Computed values

HfSnO4 (P2_1/m) by DFT (r2SCAN) → computed smallest direct gap 3.264 eV
BiSbSTe2 (R3m), +2% biaxial strain in the (0001) plane by PET-MAD-S 1.6+D3(BJ) (machine-learned potential) → volume 31.1 Å³/atom
ZrTaSiGe (Pmmm) by DFT-PBE → density of states within about 0.2 eV of the Fermi level 0.468 states/eV per atom
A15 triniobium tin (Pm-3n) by DFT-PBE → formation energy -0.17 eV/atom [measured: NbSn0.3333 (alloy, Pm-3n): formation enthalpy -21.59 kJ/mol (298 K, Knudsen effusion mass spectrometry at high temperature)]
MoIrCuAl6 (I4mm) by DFT-PBE → density of states within about 0.2 eV of the Fermi level 0.404 states/eV per atom
MoAg (R-3m) by DFT (r2SCAN) → volume 16.2 Å³/atom
CaF2-type nickel disilicide, (001) plane strained biaxially by +1.5% by DFT-PBE → volume 13.6 Å³/atom [measured: unstrained NiSi2 (Fm-3m): volume 13.17 Å³/atom (diffraction)]
hexagonal chromium disilicide by DFT-PBE → volume 11.9 Å³/atom [measured: volume 12.02 Å³/atom (diffraction)]
cuprous aluminate (CuAlO2) (I-42d) by PBE+D3(BJ) → formation energy -1.90 eV/atom
ordered In0.5Ga0.5N (P3m1), +1% strain along [0001], no Poisson relaxation by GLLB-SC → electron effective mass 0.09 m_e
GeSb2Te4, sheet by optB88-vdW → formation energy -0.06 eV/atom
TaMoCo3Ni3 (Pm) by PET-OMat-S (machine-learned potential) → volume 11.9 Å³/atom
CdZnSeTe (Pmm2), -1% biaxial strain in the (001) plane by DFT (LDA) → computed smallest direct gap 0.485 eV
In4Se3S (Pm-3m), +3% uniaxial strain along [111] by DFT-PBEsol → density of states within about 0.2 eV of the Fermi level 0.497 states/eV per atom, uniaxial stress, positive in tension 1.062 GPa
RuCoPdSi6 (I4mm) by MACE-MPA-0 (machine-learned potential) → bulk modulus 159 GPa
WMoCuAl5 (P4/mmm), (001) plane strained biaxially by -0.8% by PW91 → energy relative to the unstrained cell 2.178 meV/atom, mean in-plane stress, positive in tension -2.995 GPa
CuInHf2O6 (P4/mmm) by DFT (LDA) (remark: doubtful) → density of states within about 0.2 eV of the Fermi level 0.259 states/eV per atom
TiSiC2 (P3m1) by DFT-PBE → volume 11.9 Å³/atom
BaFe2P2 (I4/mmm), P = 2.5 GPa by PET-OMat-S (machine-learned potential) → volume 17.6 Å³/atom [measured: BaFe2P2 (I4/mmm) at ambient pressure: volume 18.35 Å³/atom (diffraction)]
ordered In0.5Ga0.5As (P3m1), -1.5% equibiaxial strain in (0001), other strain components zero by revTPSS → computed band gap 0.00 eV [measured: unstrained In0.5Ga0.5As (alloy, F-43m): band gap 0.75 eV]
BaSrZr2O6 (Imm2) by PBE+U → computed smallest direct gap 3.584 eV
YScInN3 (C2/m), C2/m order with 57% unlike pairs by rSCAN (remark: doubtful: it includes the strain energy of another functional's geometry) → energy relative to the C2/m order with 71% unlike pairs -13.93 meV/atom
PbCdSeTe (R3m), -1% biaxial strain in the (0001) plane by PET-MAD-S 1.6 (machine-learned potential) → energy relative to the unstrained cell 1.437 meV/atom, mean in-plane stress, positive in tension -0.786 GPa
GaBP2 (R3m) by DFT (LDA) (remark: without LO-TO splitting) → highest zone-center phonon 737 cm-1
PdAuAg6 (P4/mmm), -1% strain applied along the [001] axis by DFT (r2SCAN) → density of states within about 0.2 eV of the Fermi level 0.220 states/eV per atom, energy relative to the unstrained cell 0.113 meV/atom, uniaxial stress, positive in tension -0.378 GPa
Sb2GaAs3 (I-4m2) by DFT-PBE → volume 29.7 Å³/atom
GaMgInO4 (R3m) by B3LYP → computed smallest direct gap 4.203 eV
α-silicon nitride, +1.5% strain applied along the [1-100] axis by GFN1-xTB (tight binding) → electron effective mass 0.82 m_e [measured: Si3N4 (amorphous): electron mass 0.5 m_e (film, approximate value)]
tungsten disulfide (WS2), atomically thin sheet, +1.6% in-plane uniaxial strain perpendicular to the shortest lattice vector by Stillinger-Weber (force field) → energy relative to the unstrained cell 2.744 meV/atom, uniaxial stress, positive in tension 1.926 N/m
SnSi5C2Ge4 (Cm) by GFN1-xTB (tight binding) → density of states within about 0.4 eV of the Fermi level 0.091 states/eV per atom, shear modulus (Hill average) 44.97 GPa, Young's modulus (Hill average) 116.0 GPa, Poisson's ratio (Hill average) 0.290, Vickers hardness (empirical estimate) 6.790 GPa, longitudinal speed of sound in a polycrystal 6.028 km/s
ordered HgSe0.5Te0.5 (R3m), P = 1.5 GPa by PBE+D3 → volume 31.6 Å³/atom
ordered GeS0.5Se0.5 (Pmn2_1), -1% strain applied along the [100] axis by PW91 → computed band gap 0.80 eV [measured: unstrained GeS0.5Se0.5 (alloy, Pnma): band gap 1.28 eV (optical absorption)]